Measurements on Se (P21/c) find a volume of 30.13 Å³/atom (diffraction). When selenium (No. 221) is calculated with vdW-DF-cx, the volume is 23 Å³/atom.
When Ti2N2S (Cmc21) is calculated with LDA, the volume is 17 Å³/atom.
We ran GGA-PBE on RhCoCuAl intermetallic (No. 216) and found that its volume is 13 Å³/atom.
We ran r²SCAN on Sn2BiTaO6 (Fm-3m) and found that its volume is 15 Å³/atom.
When AgLaSeTe (No. 14) is calculated with GGA-PBE, the volume is 27 Å³/atom.
As measured, TiGe2 (Fddd) has a volume of 15.97 Å³/atom (diffraction). We ran GGA-PBE on TiSi2-type titanium digermanide and found that its volume is 16 Å³/atom.
When niobium molybdenum nitride (Nb3MoN4) (No. 25) (uniaxially strained by +1.5% along [010]) is calculated with GGA-PBEsol, the volume is 11 Å³/atom.
When InB5As6 (Amm2) is calculated with rev-vdW-DF2, the volume is 20 Å³/atom.
We ran rVV10 on In2NP (No. 164) and found that its volume is 18 Å³/atom.
We ran PET-OMat-S (machine-learned potential) on Sn4GeSi3 (R3m) (+1% biaxial strain in the (0001) plane) and found that its volume is 29 Å³/atom.
We ran GGA-PBE on NbW2 (Fmmm) and found that its volume is 17 Å³/atom.
We ran PET-MAD-S 1.6 (machine-learned potential) on ruthenium lead silicide (Ru4Pb3Si) (No. 146) and found that its volume is 18 Å³/atom.
In experiments on Si3N4 (P31c), the volume is 10.49 Å³/atom (diffraction). We ran GGA-PBE on α-silicon nitride and found that its volume is 11 Å³/atom.
We ran GGA-PBE on Hg2Cd4STe5 (No. 156) and found that its volume is 35 Å³/atom.
We ran GGA-PBEsol on NbMoCo4 (F-43m) and found that its volume is 12 Å³/atom.
We ran PET-OMat-S (machine-learned potential) on MoWRu4Co2 intermetallic (No. 187) (biaxial ε∥ = +2%, (0001) plane) and found that its volume is 14 Å³/atom.
When indium gallium phosphide (InGa2P3) (No. 146) (at 4.5 GPa) is calculated with PET-OMAD-S (machine-learned potential), the volume is 21 Å³/atom.
Experimentally, Tl3AsS3 (R3m) at ambient pressure has a volume of 26.41 Å³/atom (diffraction). We ran GGA-PBE on Tl3AsS3 (No. 160) (at 0.5 GPa) and found that its volume is 28 Å³/atom.
We ran GGA-PBEsol on ZnHgSSe (No. 156) (biaxial ε∥ = -0.5%, (11-20) plane) and found that its volume is 24 Å³/atom.
We ran LAK on Ge3C (No. 115) and found that its volume is 18 Å³/atom.
When MoRe3 (P63/mmc) is calculated with GGA-PBEsol, the volume is 15 Å³/atom.
We ran GGA-PBE on barium zirconium titanium oxide (Ba2ZrTiO6) (No. 38) (uniaxially strained by +0.5% along [100]) and found that its volume is 15 Å³/atom.
We ran AM05 on strontium zirconium tin oxide (Sr2ZrSnO6) (No. 123) and found that its volume is 14 Å³/atom.
When WPCl (No. 187) (at 0.5 GPa) is calculated with PBE+D3(BJ), the volume is 17 Å³/atom.